Q: What does r2SCAN+rVV10 give for BiTa2O6F [Imma]?
A: The average volume per atom is 14.2 Å^3/atom.

Q: What does r2SCAN+rVV10 give for BaAg4Te3 [P4/mmm, no. 123]?
A: The average volume per atom is 27.1 Å^3/atom.

Q: What does DFT-r2SCAN give for LuZr2N3 [C2/m]?
A: The average volume per atom is 12.4 Å^3/atom.

Experimentally, CdAl2S4 (I-4) has a volume of 22.82 Å³/atom (diffraction).
Q: What does DFT-r2SCAN give for thiogallate-type CdAl2S4?
A: The average volume per atom is 22.7 Å^3/atom.

Task: estimate the DFT-r2SCAN result for Cu8Ti15SbO40 [P1, no. 1].
Answer: average volume per atom 10.7 Å^3/atom

Q: What does DFT-r2SCAN give for HfGa26As27 [F-43m, no. 216]?
A: The average volume per atom is 23.0 Å^3/atom.

Q: What does DFT-r2SCAN give for KLiS [P4/nmm, no. 129]?
A: The average volume per atom is 21.5 Å^3/atom.

Experiment gives SrFe2(P2O7)2 (P-1) a volume of 12.15 Å³/atom (298 K, diffraction).
Q: What does r2SCAN+U+rVV10 give for SrFe2(P2O7)2 [P-1, no. 2]?
A: The average volume per atom is 12.1 Å^3/atom.

Task: estimate the DFT-r2SCAN result for MnAl2 [P4/mmm].
Answer: average volume per atom 15.3 Å^3/atom

Q: What does DFT-r2SCAN give for Fe5B6 [Cmmm, no. 65]?
A: The average volume per atom is 7.9 Å^3/atom.

Task: estimate the DFT-r2SCAN result for Y8FeNi7Bi8 [F-43m, no. 216].
Answer: average volume per atom 22.6 Å^3/atom

Q: What does DFT-r2SCAN give for Nb4MoSn2Si [I4/mcm, no. 140]?
A: The average volume per atom is 17.7 Å^3/atom.